DFT results

| Formula | Symmetry | System | Method | Remark | Result | experimental value |
|---|---|---|---|---|---|---|
| tetragonal PdPtAl<sub>4</sub> | P4/mmm | - | SCAN+rVV10 | - | theoretical VBM–CBM gap 0.00 eV | - |
| monoclinic Al<sub>5</sub>NAs<sub>2</sub>PSb | Cm | - | SevenNet-l3i5 (machine-learned potential) | - | aggregate shear-wave velocity V<sub>S</sub> 2.880 km s⁻¹; Debye characteristic temperature from elastic data 349.0 K | - |
| Ca4Sn2Te7Se | Pm | - | SCAN+rVV10 | doubtful: it includes the strain energy of another functional's geometry | heat of formation -1.03 eV per atom | - |
| ScCu5 | F-43m | - | SCAN+rVV10 | - | V/N 12.9 A^3/atom | - |
| Pd2CuSn2 | P-3m1 | on the lattice of Pd2AgSn2 | PET-OMat-S (machine-learned potential) | without LO-TO splitting | highest-frequency Γ mode without LO–TO splitting 176 cm^-1 | - |
| tetragonal Hf<sub>2</sub>TaCN<sub>2</sub> | I4/mmm | - | HSE06 hybrid DFT | - | theoretical VBM–CBM gap 0.00 eV | - |
| monoclinic La<sub>2</sub>YF<sub>3</sub>Br<sub>6</sub> | C2/m | - | HSE06+D3(BJ) | - | directional harmonic mean hole mass ⟨1/m<sub>h</sub>*⟩⁻¹ 1.569 m_e; G<sub>VRH</sub> 13.69 GPa; Young's modulus (Voigt–Reuss–Hill average) 34.41 GPa; frequency of the highest optical mode at Γ in the computed cell 468.9 cm^-1; Poisson's ratio (Hill) 0.257 | - |
| tetragonal YPd<sub>5</sub>Sn | P4/mmm | - | r2SCAN meta-GGA | - | density 9.760 g cm⁻³; mean nearest-neighbour distance 2.724 Å; a-axis length 4.099 Å; c 7.490 Å; mean distance d<sub>avg</sub> of the 8 nearest atoms from the Sn site 2.654 Å | - |
| monoclinic Sr<sub>6</sub>S<sub>5</sub>Se | C2/m | - | SCAN+rVV10 | - | V/N 27.8 A^3/atom | - |
| FrYS2 | P63/mmc | - | PET-MAD-S 1.6+D3(BJ) (machine-learned potential) | without LO-TO splitting | highest-frequency Γ mode without LO–TO splitting 279 cm^-1 | - |
| Sr4ZrPb3O12 | P-1 | - | DFT (PBEsol) | without LO-TO splitting | highest-frequency Γ mode without LO–TO splitting 673 cm^-1 | - |
| tetragonal silver thiophosphate | I-42m | - | HSE06 hybrid DFT | - | lowest optical phonon frequency at Γ (imaginary shown as negative) 16.53 cm^-1 | - |
| monoclinic ordered Hf<sub>0.5</sub>Zr<sub>2.5</sub>N | C2 | - | PET-OMat-S (machine-learned potential) | - | heat of formation -0.99 eV per atom | - |
| orthorhombic ZrPtZnIn | Imm2 | - | PET-OMAD-S (machine-learned potential) | - | V/N 17.5 A^3/atom | - |
| orthorhombic ordered Ge<sub>0.6</sub>Si<sub>0.4</sub> | Imm2 | - | PET-OMAD-S (machine-learned potential) | - | V/N 21.5 A^3/atom | - |
| orthorhombic ordered MgS<sub>0.2</sub>Se<sub>0.8</sub> | Immm | ε_[010] = +1.2%, uniaxial | PET-OMat-S (machine-learned potential) | - | E<sub>strain</sub> 0.911 meV atom⁻¹; uniaxial normal stress (compression negative) 1.160 GPa | - |
| orthorhombic TaV<sub>3</sub>Nb<sub>2</sub>Ru<sub>2</sub> | Fmmm | - | DFT (PBEsol) | - | V/N 14.7 A^3/atom | - |
| tetragonal CaLa<sub>2</sub>Zn | P4/mmm | - | DFT (PBEsol) | doubtful | average Fermi velocity 2.453 10⁵ m/s | - |
| rock-salt SrO | Fm-3m | -1.2% biaxial strain in the (110) plane | PET-OMAD-S (machine-learned potential) | - | E<sub>strain</sub> 2.769 meV atom⁻¹; mean biaxial stress (tension positive) -2.221 GPa | - |
| orthorhombic ordered Ba<sub>0.75</sub>Sr<sub>0.25</sub>HN | Imm2 | - | DD-RSH-CAM | - | theoretical VBM–CBM gap 3.04 eV | - |
| orthorhombic TaMoAs<sub>2</sub> | Imm2 | (100) in-plane biaxial strain of +2% | PBEsol+DMFT | - | largest paramagnetic-state d-shell local moment at long times 0.081 μ_B; highest instantaneous on-site magnetic moment of the d electrons 1.759 μ_B; quasiparticle mass enhancement factor m*/m<sub>b</sub> 1.061 | - |
| rhombohedral Nb<sub>2</sub>WB<sub>6</sub> | R-3m | - | HISS | - | electronic density of states near the Fermi level (within about 0.2 eV) 0.312 states/eV per atom | - |
| rhombohedral ordered Mg<sub>0.4</sub>Cd<sub>0.6</sub>S<sub>0.2</sub>Se<sub>0.8</sub> | R3m | - | HSE06 hybrid DFT | - | theoretical VBM–CBM gap 2.03 eV | - |
| orthorhombic Cu<sub>2</sub>SiO<sub>3</sub> | Cmc2<sub>1</sub> | - | r2SCAN meta-GGA | doubtful; without LO-TO splitting | highest-frequency Γ mode without LO–TO splitting 1174 cm^-1 | - |
| trigonal Cs<sub>2</sub>LaAgI<sub>6</sub> | P-3m1 | - | vdW-DF3-opt1 | - | V/N 42.4 A^3/atom | - |
| orthorhombic ordered Ba<sub>0.5</sub>Sr<sub>0.5</sub>PdGaSn<sub>2</sub> | Amm2 | - | DFT (PBEsol) | - | bulk elastic modulus 65 GPa | - |
| tetragonal silica | I4<sub>1</sub>/amd | - | r2SCAN+D3(BJ) | - | V/N 8.5 A^3/atom | SiO2 (P3221): volume = 12.57 Å³/atom (diffraction) |
| Tl4Pt2S2TeSe | Cm | - | DFT (PBEsol) | - | lowest optical phonon frequency at Γ (imaginary shown as negative) 17.99 cm^-1 | - |
| tetragonal Fe2B | I4/mcm | - | MACE-MPA-0 (machine-learned potential) | - | V/N 9.0 A^3/atom | volume = 9.24 Å³/atom (diffraction) |
| La2NiZn | Amm2 | - | SevenNet-l3i5 (machine-learned potential) | doubtful: it relaxed to a cell whose proportions differ from the given one's by over 8%; without LO-TO splitting | highest-frequency Γ mode without LO–TO splitting 146 cm^-1 | - |
| monoclinic lithium orthovanadate | C2/m | - | HSE06 hybrid DFT | - | theoretical VBM–CBM gap 2.38 eV | Li3VO4 (Pmn21): optical gap = 3.87 eV (single crystal, UV-visible transmission edge) |
| cubic La<sub>7</sub>In | Fm-3m | ε_[110] = +4.5%, uniaxial | PET-MAD-S 1.6 (machine-learned potential) | doubtful: this method may have relaxed the cell to another structure than the given one | V/N 34.0 A^3/atom | - |